Simulation summary

GaAl₂N₃ (gallium aluminum nitride) in No. 71 | LDA | volume: 8.5 Å³/atom
C54-titanium disilicide, under biaxial strain of +2.25% in the (001) plane | PET-OMAD-S (machine-learned potential) | volume: 14.3 Å³/atom; vs experimental value: unstrained TiSi2 (Fddd): volume = 14.14 Å³/atom (diffraction)
CoPtSi₄ (cobalt platinum silicide) in No. 141 | GGA-PBEsol | volume: 14.1 Å³/atom
Ir-Ni-Cu-Al compound IrNi₅Cu₂Al₈ in No. 65, uniaxial strain ε = +2.4% along [100] | GGA-PBEsol | volume: 12.3 Å³/atom